Q: What does PET-MAD-S 1.6 (machine-learned potential) give for As1 Ga1 In5 P5 [Pmm2, orthorhombic]?
A: The average κ$_{L}$ at 300 K is 24.64 W m-1 K-1 and the Tr(κ$_{L}$)/3 at 300 K with zero isotopic mass variance is 24.79 W m-1 K-1.

Task: estimate the PBEsol result for CsBeP [P4/nmm].
Answer: calculated minimum direct energy gap 0.650 eV

Q: What does r²SCAN give for Al1 In4 N5 [R3m, rhombohedral]?
A: The cell parameter a is 3.442 Å, the unit-cell edge length c is 42.52 Å, the crystal density is 6.352 g/cc and the average nearest-neighbor distance ⟨d$_{NN}$⟩ is 2.074 Å.

Task: estimate the HSE06 result for Cd3 Mg1 Se4 [I$\bar{4}$2m, tetragonal].
Answer: crystal density 4.968 g/cc, average nearest-neighbor distance ⟨d$_{NN}$⟩ 2.610 Å, cell parameter a 6.096 Å, unit-cell edge length c 12.19 Å and avg. NN distance at the Mg site (4 neighbors) 2.581 Å

When WSe2 (P63/mmc) is measured, the volume is 20.15 Å³/atom (diffraction).
Task: estimate the PET-OMAD-S+D3(BJ) (machine-learned potential) result for 2H-WSe$_{2}$.
Answer: V/N 18.8 A^3/atom

Q: What does r²SCAN give for Ag1 Cl4 In1 [I$\bar{4}$, tetragonal] (P = 1.5 GPa)?
A: The lowest optical phonon frequency at Γ (imaginary shown as negative) is 31.33 cm⁻¹, the one-third of the trace of the high-frequency dielectric tensor is 3.173 and the zero-frequency electronic refractive index (directional average) is 1.781.

As measured, unstrained InTe (Fm-3m) has a volume of 29.22 Å³/atom (diffraction).
Q: What does PBEsol give for rock salt InTe (biaxially strained by -2.4% in the (111) plane)?
A: The V/N is 28.6 A^3/atom.

As measured, Ca2SiO4 (Pnma) has a volume of 13.72 Å³/atom (diffraction).
Task: estimate the r²SCAN result for γ-Ca2SiO4 [Pnma].
Answer: V/N 13.7 A^3/atom